Calculations on Ag₄AsI (space group No. 139) (using the Na₄AsI cell parameters) with WC yield a density of states within about 0.2 eV of the Fermi energy of 0.340 states/eV per atom.
With PET-OMat-S (machine-learned potential), we obtain for Ag₂AuCo (space group No. 25) a min. optical phonon freq. at Γ (imag. as negative) of 61.23 cm-1.
Calculations on 21R-SiC (space group No. 160) (-1.6% isotropic strain within the (0001) plane) with Tersoff (force field) yield an E_strain of 10.13 meV/atom and an average in-plane stress (tensile positive) of -10.08 GPa.
Calculations on NbN (space group No. 186) with r2SCAN yield a volume per atom of 13.1 Å^3/atom. As measured, NbN (Fm-3m) has a volume of 10.52 Å³/atom (diffraction).
Calculations on L12 InPt₃ with WC yield a density of states within about 0.2 eV of the Fermi energy of 0.784 states/eV per atom and an average band velocity magnitude at EF of 3.750 10⁵ m/s.
Calculations on ZrSiC₂ (space group No. 156) (-1.6% isotropic strain within the (0001) plane) with r2SCAN (remark: without LO-TO splitting) yield a highest optical phonon frequency at Γ of 850 cm-1.
Calculations on an atomically thin sheet of MoSe₂ (uniaxially strained in-plane by +2%, normal to a shortest lattice vector, remaining dimensions unchanged) with Stillinger-Weber (force field) yield an E_strain of 4.213 meV/atom and a uniaxial stress (tension positive) of 2.104 N/m.
With r2SCAN, we obtain for ordered BaSe₀.₇₅S₁.₂₅ (space group No. 1) a unit cell dimension a of 4.860 Å, a b of 9.207 Å, a c-axis lattice parameter of 9.535 Å, a density of 4.182 g/cm^3 and an average nearest-neighbour interatomic distance of 2.551 Å.
With PBE+D3(BJ), we obtain for Bi₂STe₂ (space group No. 160) a computed band gap Eg of 0.59 eV. Experimentally, Bi2STe2 (R-3m) has a band gap of 0.22 eV (polycrystal, from the Seebeck coefficient against temperature).
Calculations on AlCuSSe (space group No. 25) with PBEsol yield a volume per atom of 19.6 Å^3/atom.
With PBEsol, we obtain for Ga₅InN₆ (space group No. 8) an electron band mass of 0.14 mₑ.
With rev-vdW-DF2, we obtain for ordered Sb₂Se₁.₅Te₁.₅ (space group No. 12) (+4.5% [010]/[100] shear strain) an average nearest-neighbour interatomic distance of 2.907 Å, a distance from antimony to the closest atom in its first coordination shell of 2.820 Å and a d_max from Sb to its first coordination shell of 3.162 Å.
Calculations on Cu₄LiPSb₂ (space group No. 123) with PET-MAD-S 1.6 (machine-learned potential) yield a formation enthalpy of -0.03 eV per atom.
Calculations on Cd4SSe3 (space group Cm) with RPBE yield an electron band mass of 0.09 mₑ.
Calculations on ordered Ta₀.₅Nb₀.₅P (space group No. 44) (+1% isotropic strain within the (100) plane) with PBEsol yield a d_max from P to its first coordination shell of 2.530 Å and a lattice strain perpendicular to the (100) planes of -0.829 %.
With EAM (force field), we obtain for Ti (space group No. 229) (at a pressure of 2 GPa) a GH of 31.84 GPa, a polycrystalline Young's modulus (Hill) of 87.76 GPa, an elastic tensor component C11 of 127.2 GPa, an elastic tensor component C12 of 116.7 GPa, an elastic tensor component C44 of 82.55 GPa and a VRH Poisson's ratio of 0.378. As measured, Ti (P63/mmc) at ambient pressure has a Young's modulus of 116 GPa (ultrasonic pulse-echo) and a Poisson's ratio of 0.31 (polycrystal, 298 K). As measured, Ti (β (bcc), Im-3m) at ambient pressure has a shear modulus of 15.3 GPa (1273 K, average computed from measured single-crystal constants).
Calculations on CaLiF₃ (space group No. 221) with LDA yield a computed band gap Eg of 6.58 eV.
With PET-OMat-S (machine-learned potential), we obtain for Mn2Co5Pt3 (space group P3m1) a volume per atom of 12.6 Å^3/atom.
Calculations on double perovskite Ba2ScNbO6 (space group Fm-3m) with PBEsol yield a density of 6.146 g/cm^3, an average nearest-neighbour interatomic distance of 2.184 Å, a unit cell dimension a of 8.191 Å and an average Sc-site bond length (6 nearest neighbors) of 2.104 Å. In the lab, it shows a = 8.234 Å (X-ray powder diffraction).
With PBE, we obtain for ordered Sn₀.₂₅Ge₀.₇₅ (space group No. 186) a volume per atom of 27.1 Å^3/atom.
Calculations on α-MoSi2 (space group I4/mmm) (-0.8% uniaxial strain along [110]) with PET-OMAD-S (machine-learned potential) yield an E_strain of 1.078 meV/atom and a σ_uniaxial (tensile > 0) of -3.241 GPa.
With PBEsol, we obtain for B20 CoSi (space group No. 198) (-4.5% axial strain along [110] at fixed cross-section) (remark: doubtful) a σ_uniaxial (tensile > 0) of -22.16 GPa.
Calculations on LiC (space group Immm) with PBE yield a computed min. direct gap of 3.571 eV.
Calculations on KGe3P3 (space group Pmc21) (-1.2% biaxial strain in the (001) plane) with PET-MAD-S 1.6+D3(BJ) (machine-learned potential) yield a volume per atom of 24.4 Å^3/atom.
With PBE, we obtain for CoNiSi₄ (space group No. 166) a density of 4.899 g/cm^3, an average nearest-neighbour interatomic distance of 2.311 Å, a unit cell dimension a of 3.805 Å, a c-axis lattice parameter of 18.65 Å and an average Ni-site bond length (8 nearest neighbors) of 2.349 Å.
With PBE, we obtain for Cd3Sn3SSe5 (space group P3m1) (remark: doubtful) a hole effective mass mh* harmonically averaged over directions of 0.721 mₑ.
Calculations on α-quartz SiO₂ (space group No. 154) ((0001) in-plane biaxial strain of +3%, no out-of-plane cell relaxation) with non-SCC DFTB (tight binding) yield an E_strain of 4.945 meV/atom and an average in-plane stress (tensile positive) of 2.022 GPa.
Calculations on CdS (space group No. 186) (using the CdSe cell parameters) with Stillinger-Weber (force field) (remark: without LO-TO splitting) yield a highest optical phonon frequency at Γ of 349 cm-1. When CdS (F-43m) is measured, the highest zone-centre phonon is 246 cm⁻¹ (film, 4.1 nm, 100 K, in situ resonant Raman).
With PBEsol, we obtain for TiZr₂HfO₈ (space group No. 3) (+0.75% [010]/[001] shear strain) (remark: doubtful) a hole effective mass mh* harmonically averaged over directions of 2.978 mₑ.
With r2SCAN0, we obtain for dolomite-type BaB2TiO6 (space group R-3) a computed band gap Eg of 5.38 eV.
Calculations on NiTiGe (space group No. 62) with LDA yield a computed band gap Eg of 0.00 eV.
Calculations on CrCd₂O₄ (space group No. 139) with PBE yield a net spin moment of 0.28 μ_B/atom.